Computed values

When α-CW is calculated with CHGNet 0.3.0 (machine-learned potential) (remark: without LO-TO splitting), the top zone-centre optical mode is 415 1/cm.
We ran GGA-PBE on InLiO [P4/mmm] (+0.5% biaxial strain in the (001) plane) (remark: without LO-TO splitting) and found that its top zone-centre optical mode is 358 1/cm.
When CN₃Nb₄ [Pm3̄m] is calculated with SevenNet-l3i5 (machine-learned potential) (remark: without LO-TO splitting), the top zone-centre optical mode is 499 1/cm.
We ran PET-OMat-S (machine-learned potential) on Mn₂S₂Tl [I4/mmm] (remark: doubtful: it relaxed to a cell whose proportions differ from the given one's by over 8%; without LO-TO splitting) and found that its top zone-centre optical mode is 363 1/cm.
When B2 PtAl [Pm-3m] is calculated with r²SCAN (remark: without LO-TO splitting), the top zone-centre optical mode is 225 1/cm.
We ran Tersoff (force field) on ordered Si₀.₅Ge₀.₅ [P1] (at 10 GPa) (remark: doubtful: it relaxed to a cell whose proportions differ from the given one's by over 8%; without LO-TO splitting) and found that its top zone-centre optical mode is 548 1/cm. Experimentally, Si0.5Ge0.5 (diamond-type random alloy, Fd-3m) has a highest zone-centre phonon of 490 cm⁻¹ (film, 300 K, Raman scattering).
When monoclinic AlNbO₄ (-4.5% biaxial strain in the (001) plane) is calculated with SevenNet-l3i5 (machine-learned potential) (remark: without LO-TO splitting), the top zone-centre optical mode is 936 1/cm.
We ran MACE-MPA-0 (machine-learned potential) on ordered Sr₀.₈₇₅Ca₀.₁₂₅SnO₃ [Pm3̄m] (remark: without LO-TO splitting) and found that its top zone-centre optical mode is 781 1/cm.
When ordered GaP₀.₇₅As₀.₂₅ [Amm2] (+0.75% uniaxial strain along [100]) is calculated with GGA-PBEsol (remark: without LO-TO splitting), the top zone-centre optical mode is 355 1/cm.
We ran vdW-DF-cx on cubic perovskite O₃PbTi (remark: without LO-TO splitting) and found that its top zone-centre optical mode is 494 1/cm. In experiments on O3PbTi (tetragonal, P4mm), the highest zone-centre phonon is 794 cm⁻¹ (single crystal, A1(LO3) mode, Raman).
When N₂W [P6₃/mmc] is calculated with GGA-PBE (remark: without LO-TO splitting), the top zone-centre optical mode is 1093 1/cm.
We ran MACE-MPA-0 (machine-learned potential) on CoFe₆Pt₅ [P4/mmm] (remark: without LO-TO splitting) and found that its top zone-centre optical mode is 241 1/cm.